compound	symmetry	case	theory	remark	result	experimental value
hexagonal TaWS4	P-6m2, hexagonal	P-on-S substitution (PS) (next to 3 Ta), 1 out of 16	rev-vdW-DF2	-	ΔE_sub 2.19 eV	-
hexagonal ordered In0.5Ga0.5Te	P63mc, hexagonal	2D slab, 2 monolayers	DFT (LDA)	doubtful	electron affinity χ 4.32 eV	-
rhombohedral CoPt(11-20) surface	R-3m, rhombohedral	8.0 Å thick layer	DFT-r2SCAN	-	calculated energy gap 0.00 eV	bulk CoPt (phase not stated): band gap = 0 eV (metallic, no gap)
trigonal ZnGeN2(11-20) surface	P3m1, trigonal	6.4 Å thick layer	PET-MAD-S 1.6 (machine-learned potential)	-	surface energy σ 1.31 J/m²	-
2H-CuGaO2	-	-	SevenNet-l3i5 (machine-learned potential)	-	volume 11.4 Å^3/atom	CuGaO2 (R-3m): volume = 11.32 Å³/atom (diffraction)
GeSb2Te4	-	2D slab	HSE06@PBE	doubtful	valence band maximum below the vacuum level 4.68 eV	-
orthorhombic ordered Zr0.5Ti0.5Si2	Amm2, orthorhombic	neutral vacant Si site (VSi) (site 2 of 4), 30 atoms per supercell	DFT-r2SCAN	-	average outward movement of the atoms coordinating the defect site -0.063 Å; maximum atomic displacement in the host lattice 0.329 Å	-
β-MoB2	R-3m	neutral N interstitial, 24-atom cell, Mo-rich	DFT-PBEsol	doubtful: it includes the strain energy of another functional's geometry	ΔE_f 2.52 eV	-
monoclinic SnBiSbTe4	P21/m, monoclinic	-	DFT (LDA)	without LO-TO splitting	highest phonon wavenumber at q = 0 (without LO–TO splitting) 154 cm^-1	-
tetragonal ScIn3Te4(100) surface	I-42m, tetragonal	12.4 Å thick layer	DFT (LDA)	-	mean NN distance 2.919 Å; separation of the film's two opposite outermost atomic planes 11.24 Å; min. internuclear distance 2.747 Å	-
monoclinic PdSb2(001) surface	C2/c, monoclinic	15.0 Å thick layer	DFT-PBE	-	electron work function 4.47 eV	-
monoclinic ordered NiGe0.25Si0.75	Pm, monoclinic	-	RPBE	doubtful: it includes the strain energy of another functional's geometry	formation enthalpy -0.40 eV/atom	-